Calculated properties

With DFT-r2SCAN, we obtain for MgHg5Se4Te2 (space group P3m1) (+2% biaxial strain in the (0001) plane) an a of 4.531 Å, a unit cell dimension c of 21.44 Å, a crystal density of 6.964 g/cm³, an average nearest-neighbour interatomic distance of 2.718 Å, a distance from tellurium to the closest atom in its first coordination shell of 2.808 Å and a longest center-to-vertex distance in the Te coordination polyhedron of 2.866 Å. Calculations on Ru2Cu2Zn3Cd (space group Fmmm) (-1% biaxial strain in the (001) plane) with DFT-r2SCAN yield an a of 6.711 Å, a lattice parameter b of 7.824 Å, a unit cell dimension c of 8.264 Å, a crystal density of 9.764 g/cm³, an average nearest-neighbour interatomic distance of 2.577 Å and a distance from zinc to the closest atom in its first coordination shell of 2.577 Å. Calculations on Y₂CN₂O₂ (space group #164) with DFT-r2SCAN yield an a of 3.707 Å, a unit cell dimension c of 8.188 Å, a crystal density of 4.258 g/cm³, an average nearest-neighbour interatomic distance of 1.798 Å, a distance from carbon to the closest atom in its first coordination shell of 1.229 Å and a longest center-to-vertex distance in the C coordination polyhedron of 1.229 Å. Calculations on ZnAu₂Ni (space group #123) with DFT-r2SCAN yield an a of 3.959 Å, a unit cell dimension c of 3.740 Å, a crystal density of 14.67 g/cm³ and an average nearest-neighbour interatomic distance of 2.723 Å. With HSE06+D3, we obtain for Ga2TeS4 (space group C2/m) an a of 12.27 Å, a lattice parameter b of 3.707 Å, a unit cell dimension c of 9.355 Å, a crystal density of 3.820 g/cm³, an average nearest-neighbour interatomic distance of 2.311 Å and a β (conventional cell) of 126.1 °. Calculations on CoYSi (space group #129) with DFT-r2SCAN yield an a of 3.899 Å, a unit cell dimension c of 6.844 Å, a crystal density of 5.616 g/cm³, an average nearest-neighbour interatomic distance of 2.513 Å and an average distance between Si and its 4 nearest neighbours of 2.313 Å. With DFT-r2SCAN, we obtain for CoIrRuNb (space group #47) an a of 3.763 Å, a lattice parameter b of 3.792 Å, a unit cell dimension c of 3.855 Å, a crystal density of 13.44 g/cm³ and an average nearest-neighbour interatomic distance of 2.671 Å. Calculations on Ti₃S₂Se₄ (space group #156) ((0001)-plane biaxial strain: -0.5%) with r2SCAN+D3(BJ) yield an a of 3.471 Å, a unit cell dimension c of 17.90 Å, a crystal density of 4.654 g/cm³, an average nearest-neighbour interatomic distance of 2.482 Å, a distance from selenium to the closest atom in its first coordination shell of 2.531 Å and a longest center-to-vertex distance in the Se coordination polyhedron of 2.557 Å. As measured, CdK4As2 (R-3m) has a = 5.797, c = 27.724 Å (diffraction). With DFT-r2SCAN, we obtain for CdK₄As₂ (space group #166) an a of 5.786 Å, a unit cell dimension c of 27.85 Å, a crystal density of 2.583 g/cm³, an average nearest-neighbour interatomic distance of 2.995 Å, a distance from cadmium to the closest atom in its first coordination shell of 2.486 Å and a longest center-to-vertex distance in the Cd coordination polyhedron of 2.486 Å. With DFT-r2SCAN, we obtain for CsNa2BiBr6 (space group R3) (-2.4% biaxial strain in the (0001) plane) an a of 7.482 Å, a unit cell dimension c of 21.39 Å, a crystal density of 4.167 g/cm³, an average nearest-neighbour interatomic distance of 2.951 Å, a distance from sodium to the closest atom in its first coordination shell of 2.922 Å and a longest center-to-vertex distance in the Na coordination polyhedron of 3.051 Å. Calculations on Al₈P₅Sb₃ (space group #6) ((010)-plane biaxial strain: +1.5%) with DFT-HSE06 yield an a of 6.724 Å, a lattice parameter b of 4.001 Å, a unit cell dimension c of 14.25 Å, a crystal density of 3.188 g/cm³, an average nearest-neighbour interatomic distance of 2.445 Å and a distance from antimony to the closest atom in its first coordination shell of 2.597 Å. Calculations on Li2CaThTe4 (space group P2/m) with DFT-r2SCAN yield an a of 7.507 Å, a lattice parameter b of 4.489 Å, a unit cell dimension c of 7.675 Å, a crystal density of 5.415 g/cm³, an average nearest-neighbour interatomic distance of 3.076 Å and a β (conventional cell) of 109.3 °. In experiments on Cu2SnS3 (Cc), a = 6.653, b = 11.537, c = 6.665 Å (single crystal, single-crystal X-ray diffraction, on the paper's own axes). In experiments on Cu2SnS3 (monoclinic, Cc) at ambient pressure, the density is 4.708 g/cm³ (single crystal, X-ray density). Calculations on Cu2SnS3 (space group Cc) (at 6 GPa) with DFT-PBEsol yield an a of 6.456 Å, a lattice parameter b of 11.17 Å, a unit cell dimension c of 6.468 Å, a crystal density of 5.173 g/cm³, an average nearest-neighbour interatomic distance of 2.243 Å and a distance from tin to the closest atom in its first coordination shell of 2.379 Å. With r2SCAN+D3(BJ), we obtain for MgVI4 (space group P2/m) an a of 6.814 Å, a lattice parameter b of 4.118 Å, a unit cell dimension c of 7.112 Å, a crystal density of 4.851 g/cm³, an average nearest-neighbour interatomic distance of 2.864 Å and an average distance between I and its 3 nearest neighbours of 2.882 Å. Calculations on InNaO₂ (space group #122) with DFT-r2SCAN (remark: doubtful: two programs disagree under PBEsol) yield an a of 5.451 Å and a unit cell dimension c of 8.314 Å. Calculations on InAlGa2TeSe3 (space group Cm) (+1.6% biaxial strain in the (100) plane) with r2SCAN+D3(BJ) yield an a of 16.77 Å, a lattice parameter b of 3.952 Å, a unit cell dimension c of 6.851 Å, a crystal density of 4.765 g/cm³, an average nearest-neighbour interatomic distance of 2.533 Å and a distance from indium to the closest atom in its first coordination shell of 2.583 Å. When unstrained GeBi4Te7 (P-3m1) is measured, a = 4.36, c = 23.92 Å (powder XRD). When unstrained GeBi4Te7 (hexagonal, P-3m1) is measured, the density is 7.61 g/cm³. With r2SCAN+rVV10, we obtain for GeBi₄Te₇ (space group #164) ((0001)-plane biaxial strain: -2%) an a of 4.272 Å, a unit cell dimension c of 24.94 Å, a crystal density of 7.591 g/cm³, an average nearest-neighbour interatomic distance of 3.038 Å, a distance from tellurium to the closest atom in its first coordination shell of 2.977 Å and a longest center-to-vertex distance in the Te coordination polyhedron of 3.250 Å. Calculations on WMo3S6Te2 (space group P3m1) (+1.2% biaxial strain in the (0001) plane) with r2SCAN+rVV10 yield an a of 3.298 Å, a unit cell dimension c of 25.71 Å, a crystal density of 6.303 g/cm³, an average nearest-neighbour interatomic distance of 2.473 Å, a distance from sulfur to the closest atom in its first coordination shell of 2.416 Å and a longest center-to-vertex distance in the S coordination polyhedron of 2.435 Å. With DFT-r2SCAN, we obtain for Sc₆P₃TeSe₂ (space group #12) an a of 6.641 Å, a lattice parameter b of 11.49 Å, a unit cell dimension c of 6.786 Å, a crystal density of 4.397 g/cm³, an average nearest-neighbour interatomic distance of 2.648 Å and a β (conventional cell) of 109.1 °. With DFT-r2SCAN, we obtain for NiLaSi (space group #43) an a of 5.925 Å, a lattice parameter b of 5.928 Å, a unit cell dimension c of 13.96 Å, a crystal density of 6.115 g/cm³, an average nearest-neighbour interatomic distance of 2.597 Å and an average distance between Ni and its 3 nearest neighbours of 2.374 Å. Calculations on Pt₃Ti₂ZrSi₃ (space group #156) with DFT-HSE06 yield an a of 4.189 Å, a unit cell dimension c of 10.30 Å, a crystal density of 9.085 g/cm³ and an average nearest-neighbour interatomic distance of 2.528 Å. Experiment gives unstrained MgCN2 (R-3m) a = 3.273, c = 14.128 Å (powder X-ray diffraction). Calculations on MgCN₂ (space group #166) (under uniaxial strain of +0.5% in the [0001] direction) with DFT-HSE06 yield an a of 3.265 Å, a unit cell dimension c of 14.17 Å, a crystal density of 2.449 g/cm³, an average nearest-neighbour interatomic distance of 1.467 Å, a distance from carbon to the closest atom in its first coordination shell of 1.222 Å and a longest center-to-vertex distance in the C coordination polyhedron of 1.222 Å. Calculations on Li2Nb2Se3S (space group P3m1) with DFT-HSE06 yield an a of 3.452 Å, a unit cell dimension c of 13.40 Å, a crystal density of 5.629 g/cm³, an average nearest-neighbour interatomic distance of 2.574 Å, a distance from niobium to the closest atom in its first coordination shell of 2.510 Å and a longest center-to-vertex distance in the Nb coordination polyhedron of 2.600 Å. Calculations on Ga₄In₂PAs₅ (space group #25) (under uniaxial strain of -2.4% in the [001] direction) with DFT-HSE06 yield an a of 4.119 Å, a lattice parameter b of 12.35 Å, a unit cell dimension c of 5.662 Å, a crystal density of 5.268 g/cm³, an average nearest-neighbour interatomic distance of 2.452 Å and a distance from gallium to the closest atom in its first coordination shell of 2.371 Å.